Calculated properties

According to DFT (PBEsol), a two-dimensional (2D) nanosheet of SnSiS<sub>2</sub>Se<sub>2</sub> (remark: doubtful) has a VBM depth below vacuum of 5.91 eV.
According to r2SCAN meta-GGA, Ge<sub>3</sub>C (11-20) in R3m, rhombohedral (thickness t = 3.7 Å) has a VBM depth below vacuum of 4.77 eV.
At the DFT (PBE) level, a sheet of In2SeS (remark: doubtful) shows a VBM depth below vacuum of 6.03 eV.
According to HSE06 hybrid DFT, Mg<sub>6</sub>SiSnGe (100) in Imm2, orthorhombic (thickness t = 6.9 Å) (remark: doubtful: the step to a band edge, which was taken from another method's bands, may not hold here) has a VBM depth below vacuum of 4.27 eV.
According to TPSS, the (110) surface of RbAu in Pm-3m (11.9 Å film) has a VBM depth below vacuum of 3.48 eV.
According to SCAN, aluminium antimonide (110) (thickness t = 13.2 Å) has a VBM depth below vacuum of 5.04 eV. As measured, the (110) surface of AlSb (F-43m) has an ionisation energy of 5.22 eV (single crystal, (110) face, 2e+17 carriers per cm³, 300 K, p-type, photoemission threshold).
According to DFT (PBE), Mo<sub>3</sub>TlTe<sub>3</sub> (0001) in P6<sub>3</sub>/m, hexagonal (thickness t = 9.2 Å) has a VBM depth below vacuum of 4.45 eV.
According to DFT (PBEsol), Hg<sub>2</sub>ZnSTe<sub>2</sub> (010) in Imm2, orthorhombic (thickness t = 4.4 Å) has a VBM depth below vacuum of 4.76 eV.
At the DFT (PBE) level, rock-salt strontium monotelluride (110) (thickness t = 11.7 Å) shows a VBM depth below vacuum of 4.01 eV.
At the DFT-LDA level, thortveitite-type indium pyrosilicate (110) (thickness t = 10.3 Å) shows a VBM depth below vacuum of 7.61 eV.
At the DFT (PBEsol) level, the (110) surface of ZnTe in F-43m (10.7 Å film) shows a VBM depth below vacuum of 5.13 eV. Measurements on the (110) surface of ZnTe (F-43m) find an ionisation energy of 5.75 eV ((110) face).
According to revPBE+D3(BJ), a neutral Se-on-Te antisite in a sheet of Bi2Se2Te (35-atom cell) has a VBM depth below vacuum of 5.88 eV.
According to DFT (PBE), Ga<sub>3</sub>AsSb<sub>2</sub> (11-20) in P3m1, trigonal (thickness t = 8.5 Å) has a VBM depth below vacuum of 4.54 eV.
At the revPBE+D3 level, a two-dimensional (2D) nanosheet of diantimony tritelluride in R-3m, rhombohedral (2 monolayers) shows a VBM depth below vacuum of 4.72 eV.
At the vdW-DF level, Al<sub>5</sub>N<sub>3</sub>As<sub>2</sub> (100) in I-4m2, tetragonal (thickness t = 3.5 Å) shows a VBM depth below vacuum of 3.75 eV.
At the r2SCAN+D4 level, BiSb<sub>3</sub>Se<sub>2</sub>Te<sub>4</sub> (010) in Cm, monoclinic (thickness t = 4.2 Å) shows a VBM depth below vacuum of 4.99 eV.
At the DFT (PBE) level, Li<sub>2</sub>Zn<sub>2</sub>PAs (11-20) in R3m, rhombohedral (thickness t = 4.1 Å) shows a VBM depth below vacuum of 4.14 eV.
According to HSE06@PBE, the (100) surface of HfO2 in P42/nmc (7.1 Å film) has a VBM depth below vacuum of 7.04 eV.
At the DFT (PBE) level, ordered Cd<sub>0.5</sub>Hg<sub>0.5</sub>S (11-20) in P3m1, trigonal (thickness t = 8.3 Å) shows a VBM depth below vacuum of 5.88 eV.
According to HSE06@PBE, a two-dimensional (2D) nanosheet of boron nitride in P-6m2, hexagonal (2 monolayers) (remark: doubtful) has a VBM depth below vacuum of 6.68 eV.
At the DFT (PBE) level, the (100) surface of SnGeO4 in P-421m (6.9 Å film) shows a VBM depth below vacuum of 7.82 eV.
At the DFT-LDA level, a (001)-oriented surface of baddeleyite (zirconium(IV) oxide) (thickness t = 8.0 Å) (remark: doubtful: the cells may differ in a second way, such as a distortion that only some of them made, so their differences needn't come from the stated change) shows a VBM depth below vacuum of 7.52 eV.
According to PBE+D3, a two-dimensional (2D) nanosheet of diantimony trisulfide in R-3m, rhombohedral (2 monolayers) has a VBM depth below vacuum of 5.70 eV.
According to SCAN, wurtzite aluminium arsenide (10-10) in P6<sub>3</sub>mc, hexagonal (thickness t = 17.4 Å) has a VBM depth below vacuum of 5.58 eV. Experiment gives AlAs (F-43m) an ionisation energy of 6 eV.
At the vdW-DF level, Al<sub>2</sub>NP (11-20) in R3m, rhombohedral (thickness t = 5.2 Å) shows a VBM depth below vacuum of 5.23 eV.
At the PBE+D3 level, a two-dimensional (2D) nanosheet of ordered SnS<sub>1.5</sub>Se<sub>0.5</sub> in Cm, monoclinic (2 monolayers) (remark: doubtful) shows a VBM depth below vacuum of 6.12 eV.
According to r2SCAN meta-GGA, the (010) surface of In3PAsSb in Imm2 (6.5 Å film) has a VBM depth below vacuum of 4.86 eV.
According to DFT-LDA, a two-dimensional (2D) nanosheet of ordered Hf<sub>0.5</sub>Zr<sub>0.5</sub>S<sub>2</sub> in C2/m, monoclinic (2 monolayers) has a VBM depth below vacuum of 6.57 eV.
At the DFT (PBE) level, a (010)-oriented surface of alumotantite (aluminum orthotantalate) (thickness t = 5.6 Å) shows a VBM depth below vacuum of 7.50 eV.
According to DFT (PBE), a two-dimensional (2D) nanosheet of Sn<sub>3</sub>S<sub>4</sub>Se<sub>2</sub> in C2/m, monoclinic (number of layers: 1) has a VBM depth below vacuum of 6.14 eV.
According to r2SCAN meta-GGA, double perovskite Ba<sub>2</sub>CaMoO<sub>6</sub> (110) (thickness t = 8.8 Å) has a VBM depth below vacuum of 5.33 eV.
At the DFT (PBE) level, the (100) surface of Ga3Al2As5 in Imm2 (8.1 Å film) shows a VBM depth below vacuum of 5.14 eV.